| crystal | space group | system | observed | functional | remark | result |
|---|---|---|---|---|---|---|
| InGaNSb | Pmn21 | O substituting for N, 1 in 8 | - | DFT-PBEsol | - | density of states within about 0.4 eV of the Fermi energy 0.231 states/eV per atom |
| monoclinic SrAgVTe₃ | P2₁/m | (100) surface, 7.6-Å-thick slab | - | mBEEF | doubtful | electron work function 4.81 eV |
| monoclinic Na₆H₂Cl₃F | Cm | - | - | SevenNet-l3i5 (machine-learned potential) | - | mean atomic volume 18.9 A^3/atom |
| rock-salt TiN | Fm-3m | Pd substituting for Ti, 12.5% Pd | - | DFT-r2SCAN | - | lattice parameter a 4.277 Å; doped-site bond distance d_avg, averaged over the 6 nearest neighbours 2.260 Å; relative change in mean atomic volume 3.161 % |
| tetragonal BaIrGe₃ | I4mm | Sb_Ge defect (4-fold site), substitution level 1/15 | - | DFT-HSE06 | - | ΔE_sub -0.20 eV |
| orthorhombic BaNiGa₂ | Cmcm | (001) surface, 3.5-Å-thick slab | - | DFT-PBEsol | - | density of states within about 0.2 eV of the Fermi energy 1.133 states/eV per atom |
| triclinic CsAg₃F₆ | P1 | Hg_Ag defect (site 1 of 3), substitution level 1/9 | - | DFT-r2SCAN | doubtful: the cells may be in different spin or electronic states, so their differences needn't come from the stated change | relative change in mean atomic volume 2.968 % |
| 1T-PtS₂ | - | Ru_Pt defect, substitution level 1/9 | - | DFT-PBEsol | doubtful | net spin magnetic moment per cell 0.418 μ_B; maximum local spin moment 0.191 μ_B |
| tetragonal MoIr₂Co | I4/mmm | (100) surface, 3.8-Å-thick slab | - | DFT-r2SCAN | - | surface formation energy 3.12 J/m2 |
| Mg2Sc3Hf | P4/mmm | neutral Sc interstitial, 24-atom cell | - | r²SCAN-L | - | density of states within about 0.4 eV of the Fermi energy 1.108 states/eV per atom |
| orthorhombic Cs₃AuGe₄ | Pmmn | - | volume 35.69 Å³/atom (diffraction) | r²SCAN+D3(BJ)-ATM | - | mean atomic volume 36.0 A^3/atom |
| tetragonal Ni₄CuAl₃ | P4/mmm | (110) surface, 4.1-Å-thick slab | - | PET-OMat-S (machine-learned potential) | - | surface formation energy 1.61 J/m2 |
| cubic Ti₃Pt | Pm3̄n | Zn_Ti defect, substitution level 1/24 | - | r²SCAN+SOC | doubtful: it includes the strain energy of another functional's geometry | ΔE_sub 0.48 eV |
| Ru2Co2NiSi10 | C2/m | (110) surface, 9.1 Å film | - | DFT-HSE06 | doubtful: it includes the strain energy of another functional's geometry | surface formation energy 1.89 J/m2 |
| monoclinic Mg₇YZn₅ | Cm | neutral Zn_Mg defect (next to 7 Mg, 1 Y and 6 Zn), 26-site supercell, all Δμ = 0 relative to the elemental phases | - | r²SCAN+rVV10 | - | E_form 0.18 eV |
| tetragonal GeSe₂ | I4̄2d | Sc_Ge defect, substitution level 1/10 | undoped GeSe2 (amorphous): optical gap 2.18 eV (298 K, Tauc gap) | DFT-PBEsol | doubtful: the moment doesn't fit the electron count, so bands are partly filled on this k-mesh | calculated largest spacing between adjacent energy levels near the Fermi level 1.092 eV; calculated energy of the lowest unoccupied state relative to the highest occupied state 0.000 eV |